Simulation summary

Q: What does r²SCAN+U give for Sr₁₅AgCu₈O₂₄ (No. 5)?
A: The max. atomic moment is 0.53 Bohr magnetons and the magnetization is 0.00 T.

Task: estimate the r2SCAN result for SrCuTe₂ (No. 14).
Answer: formation energy per atom -0.93 eV atom⁻¹

Q: What does DD-r²SCANH with spin-orbit coupling give for K2Y4Cu4Se9 (C2/m)?
A: The Eg^dir − Eg (DD-r2SCANH) is 0.22 eV.

Q: What does r2SCAN give for Ag₃SnTe₃ (No. 148)?
A: The computed VBM–CBM gap is 0.00 eV.

Task: estimate the PBEsol result for Hf6CoGa2 (P-62m).
Answer: net magnetic moment μ 0.00 μB/atom

Task: estimate the r2SCAN result for the (102) surface of GdMnAl4 (Pmma).
Answer: E_surf 1.39 J/m²

Q: What does r2SCAN give for LuTiSi (P4/nmm)?
A: The atomic volume is 19.4 A^3/atom.

Q: What does r2SCAN give for zabuyelite (Li2CO3) (C2/c)?
A: The atomic volume is 9.7 A^3/atom.
In the lab, it shows a volume of 9.74 Å³/atom (diffraction).

Q: What does r2SCAN give for W₅Al (No. 65)?
A: The net magnetic moment μ is 0.00 μB/atom.

Q: What does r2SCAN give for Ba₆Al₂O₈(O₂) (No. 87)?
A: The atomic volume is 17.6 A^3/atom.

Task: estimate the HSE06 result for Rb₂Ca(CO₃)₂ (No. 166).
Answer: computed VBM–CBM gap 6.55 eV

Task: estimate the r2SCAN result for a neutral vacancy on the Fe sublattice in MnFePd₆ (No. 123).
Answer: change in total cell magnetization due to one vacancy -3.21 Bohr magnetons